DFT results

Formula & Symmetry & System & measured & Theory & Result \\
\hline
Ca2SnO4 & I4/mmm & at 16 gigapascals & Ca2SnO4 (Pbam) at ambient pressure: volume 13.02 Å³/atom (diffraction) & PET-MAD-S 1.6 (machine-learned potential) & volume per atom 12.5 Å³/atom \\
C2N2Se3 & Pnma & - & - & r2SCAN+D3(BJ) & distance from Se to its farthest first-shell neighbor 2.351 Å \\